First-principles data

According to the study of a defect (r2SCAN, against HSE06's band edges, with one trapped carrier's self-interaction removed), the P_Se defect in cubic ZnBe3Se4 (P-43m) has an E_f(defect) at E_F = (E_V + E_C)/2 for the most favorable chemical potentials of 0.23 eV.
According to r²SCAN, cubic GdHfRh2 (Fm-3m) has a root mean square Fermi velocity of 6.15 10⁵ m/s, a ħω_p,a of 5.98 eV, a b-axis plasma energy ħω_p of 5.98 eV and a c-axis plasma energy ħω_p of 5.98 eV.
According to r²SCAN, the (001) surface of orthorhombic ZrNiAu (Pnma) (non-spin-polarized) has a work function of 4.66 eV.
According to r²SCAN, the (010) surface of triclinic Fe15Pt40As (P1) has a surface energy of 1.79 J m⁻².
Experiment gives Cu3VS4 (P-43m) an optical gap of 1.3 eV (at an unstated temperature, by infrared absorption). At the an optimally tuned hybrid with spin-orbit coupling level, sulvanite (Cu3VS4) shows a calculated bandgap energy of 2.18 eV.
According to r²SCAN, orthorhombic Sr2PdSn6 (Cmce) has a formation enthalpy of -0.52 eV per atom.
At the GGA-PBEsol level, the neutral Va_Zn defect in tetragonal CaPt2Zn4 (P4_2/mnm) (Zn-rich) shows a defect formation enthalpy ΔH_f of 1.33 eV.
At the the study of doping limits (r2SCAN+rVV10, against HSE06's band edges) level, AgCd2AlTe4 (I-42m) shows an n-type doping limit below the conduction band minimum of 0.66 eV, a VBM-referenced Fermi energy at the hole-doping limit of 0.37 eV and a minimum of the electron and hole doping limits of 0.37 eV.
In experiments on the (110) surface of GaAs (F-43m), the ionisation energy is 5.47 eV ((110) face) and the electron affinity is 4.07 eV (single crystal, (110) face, photoelectric threshold minus gap). At the HSE06, as a correction to r2SCAN+rVV10 level, the (110) surface of zincblende gallium(III) arsenide shows a HSE06 ionization potential of 5.28 eV and an E_vac − E_CBM (HSE06, most stable face) of 3.85 eV.
Experimentally, CsAsSe2 (P21/c) has a volume of 33.99 Å³/atom (292 K, diffraction). According to r2SCAN+rVV10, monoclinic CsAsSe2 (P2_1/c) has an atomic volume of 33.5 A^3/atom.
At the the study of a defect (r2SCAN+rVV10, against HSE06's band edges) level, interstitial H in RbSr2As5 (Cmc21) shows an E_f(defect) at E_F = (E_V + E_C)/2 for the most favorable chemical potentials of 1.24 eV.
At the r2SCAN+rVV10 level, rhombohedral Sr3MoO6 (R-3) shows an energy separation to the next conduction band at the CBM of 0.20 eV, a minimum splitting between the top two valence bands near the VBM of 0.00 eV, a m_h* along the lightest direction of 5.24 m₀, an effective hole mass m_h* along the direction of largest mass of 7.01 m₀, a magnitude of the exchange splitting of the valence band edge of 0.00 eV and a VB1–VB2 splitting at the VBM of 0.08 eV.